When GeNi2Zn2 (space group P-3m1) is calculated with HSEsol, the cell volume per atom is 13 Å³ per atom.
We ran DFT (r2SCAN) on Au2Y (space group I4/mmm) and found that its cell volume per atom is 21 Å³ per atom.
When wurtzite ZnS (space group P63mc) (+1.2% uniaxial strain along [11-20]) is calculated with DFT (r2SCAN), the cell volume per atom is 20 Å³ per atom. Experiment gives unstrained ZnS (P63mc) a volume of 19.81 Å³/atom (diffraction).
When ScLaPt2Al2 (space group P-3m1) (at 8 GPa) is calculated with DFT (r2SCAN), the cell volume per atom is 19 Å³ per atom.
When AgRhS2 (space group P-3m1) is calculated with PET-OMAD-S (machine-learned potential), the cell volume per atom is 17 Å³ per atom.
We ran DFT-PBEsol on HfAuIn (space group P4/nmm) and found that its cell volume per atom is 21 Å³ per atom.
When BBiIn4P4 (space group Imm2) is calculated with hybrid DFT (HSE06), the cell volume per atom is 24 Å³ per atom.
When Al2Co2GaSi (space group Imma) is calculated with MACE-MPA-0 (machine-learned potential), the cell volume per atom is 14 Å³ per atom.
We ran rMS-RPBEl on CsI6Pb2Rb (space group Pmn2_1) and found that its cell volume per atom is 52 Å³ per atom.
We ran PET-MAD-S 1.6 (machine-learned potential) on Mo4Nb3W (space group P4/mmm) and found that its cell volume per atom is 17 Å³ per atom.
We ran SCAN+rVV10 on InSTl (space group P3m1) and found that its cell volume per atom is 27 Å³ per atom.
We ran DFT-PBEsol on CdK2S4Sn (space group I-4) and found that its cell volume per atom is 28 Å³ per atom.
We ran optB86b-vdW on zinc-blende cadmium selenide (space group F-43m) (ε_[110] = -3%, uniaxial) and found that its cell volume per atom is 29 Å³ per atom. Experimentally, unstrained CdSe (P63mc) has a volume of 28.05 Å³/atom (diffraction).
We ran PET-OMat-S (machine-learned potential) on AsGa4P3 (space group Pmm2) and found that its cell volume per atom is 22 Å³ per atom.
We ran DFT (r2SCAN) on MgScAu2 (space group P4/mmm) and found that its cell volume per atom is 19 Å³ per atom.
When As4Ca3P2Sr3 (space group P-62m) is calculated with DFT (r2SCAN), the cell volume per atom is 28 Å³ per atom.